{"compound": "TiZn2O4", "space_group": "#74", "method": "DFT-HSE06", "lowest ω_opt(Γ) (< 0 if imaginary) [1/cm]": -27.83}
{"compound": "InCuNiRh", "space_group": "#216", "method": "DFT-PBEsol", "lowest ω_opt(Γ) (< 0 if imaginary) [1/cm]": 165.2}
{"compound": "Cd3BeTe4", "space_group": "#156", "method": "DFT-PBEsol", "lowest ω_opt(Γ) (< 0 if imaginary) [1/cm]": 23.28}
{"compound": "PbCdSe2", "space_group": "#123", "method": "DFT-PBEsol", "lowest ω_opt(Γ) (< 0 if imaginary) [1/cm]": 30.02}
{"compound": "CuGaGe2O6", "space_group": "R3", "system": "on the lattice of CuGaSn2O6", "method": "DFT-PBEsol", "lowest ω_opt(Γ) (< 0 if imaginary) [1/cm]": 86.31}
{"compound": "NiLaO2", "space_group": "#123", "system": "-0.8% biaxial strain in the (001) plane", "method": "PET-OMat-S (machine-learned potential)", "lowest ω_opt(Γ) (< 0 if imaginary) [1/cm]": -62.86}
{"compound": "anatase TiO2", "system": "+4.5% shear strain between [100] and [001]", "method": "DFT-PBEsol", "lowest ω_opt(Γ) (< 0 if imaginary) [1/cm]": 133.6, "lattice thermal conductivity perpendicular to the c axis at 300 K [W m⁻¹ K⁻¹]": 10.15, "experiment": "TiO2 (I41/amd): thermal conductivity 13.9 W/(m K) (film, 345 nm, in the basal plane, 295 K, beam-offset time-domain thermoreflectance)"}
{"compound": "Mg2GeZn2O5", "space_group": "#160", "system": "on the lattice of Mg2CdZn2O5", "method": "DFT-r2SCAN", "lowest ω_opt(Γ) (< 0 if imaginary) [1/cm]": -72.89}
{"compound": "InHCl", "space_group": "#71", "method": "DFT-PBEsol", "lowest ω_opt(Γ) (< 0 if imaginary) [1/cm]": -150.8, "⟨ε_∞⟩": 3.547, "mean long-wavelength refractive index": 1.883}
{"compound": "BSi2P", "space_group": "#122", "system": "at 6 GPa", "method": "PBEsol+D3", "lowest ω_opt(Γ) (< 0 if imaginary) [1/cm]": 184.5}
{"compound": "SnSrO3", "space_group": "#63", "system": "-1.6% uniaxial strain along [100]", "method": "DFT-r2SCAN", "lowest ω_opt(Γ) (< 0 if imaginary) [1/cm]": 94.74, "⟨ε_∞⟩": 3.908, "mean long-wavelength refractive index": 1.977}
{"compound": "rhombohedral TiBaO3", "system": "+1.6% biaxial strain in the (11-20) plane", "method": "DFT-PBEsol", "lowest ω_opt(Γ) (< 0 if imaginary) [1/cm]": 147.7, "⟨ε_∞⟩": 5.750, "mean long-wavelength refractive index": 2.398, "experiment": "unstrained TiBaO3 (P4mm): electronic permittivity 5.8 (square of refractive index), refractive index 2.39 (single crystal, wavelength not explicitly stated)"}
{"compound": "ordered Ta0.5Nb0.5As2", "space_group": "#8", "system": "-3% uniaxial strain along [001]", "method": "GAM", "lowest ω_opt(Γ) (< 0 if imaginary) [1/cm]": 116.6}
{"compound": "PtSnS2Te2", "space_group": "#10", "method": "optB88-vdW", "lowest ω_opt(Γ) (< 0 if imaginary) [1/cm]": 71.52}
{"compound": "AlNi2AgO4", "space_group": "#121", "method": "SevenNet-l3i5 (machine-learned potential)", "lowest ω_opt(Γ) (< 0 if imaginary) [1/cm]": 48.83}
{"compound": "VNb3Ta2", "space_group": "#166", "method": "DFT-r2SCAN", "lowest ω_opt(Γ) (< 0 if imaginary) [1/cm]": 131.2}